rhombohedral Zr2BiNaO6 (#146), (10-10)-plane biaxial strain: -2%; r²SCAN; static dielectric constant 32
gamma′-Fe4C, +2.4% strain along [110], no Poisson relaxation; AM05; density of states within about 0.2 eV of the Fermi level 1.056 states/eV per atom; spin polarisation near the Fermi level -71.13 %; largest spin moment on one atom 3.044 μB
tetragonal Hf2LaKO6 (#121); MACE-MPA-0 (machine-learned potential); lowest optical phonon at the zone centre (negative if imaginary) -97.41 cm⁻¹
R8 Si (R-3), -1% biaxial strain in the (0001) plane; spline MEAM (force field) (remark: doubtful: this method may have relaxed the cell to another structure than the given one); volume 17 Å³/atom; vs measured: unstrained Si (Fd-3m): volume = 20.02 Å³/atom (298 K, diffraction)
AlCl3, 2D form, biaxial in-plane strain ε = +1%; PBEsol (remark: without LO-TO splitting); highest zone-center phonon frequency 483 cm-1
tetragonal Al5NiCo4 (#83), (001)-plane biaxial strain: -2.4%; PBEsol; volume 11 Å³/atom
AuCu3-type In3Sc; PBE (remark: doubtful); mean Fermi velocity 6.083 10⁵ m/s
paraelectric LiNbO3 (R-3c); MACE-MPA-0 (machine-learned potential); lowest optical phonon at the zone centre (negative if imaginary) -217.8 cm⁻¹
CuNbO3 (R-3c), -1% uniaxial strain along [11-20]; PBE; theoretical band gap 0.3 eV; vs measured: unstrained CuNbO3 (C2/m): band gap = 2.0 eV
orthorhombic NbTiSi4 (#22), (001)-plane biaxial strain: -1.5%; PBEsol; volume 14 Å³/atom
hexagonal TaN (#194); PBEsol; volume 10 Å³/atom; vs measured: volume = 9.89 Å³/atom (diffraction)
tetragonal AgCuRu (#107), (110)-plane biaxial strain: +1.5%; r²SCAN; density of states within about 0.2 eV of the Fermi level 0.843 states/eV per atom; mean Fermi velocity 4.091 10⁵ m/s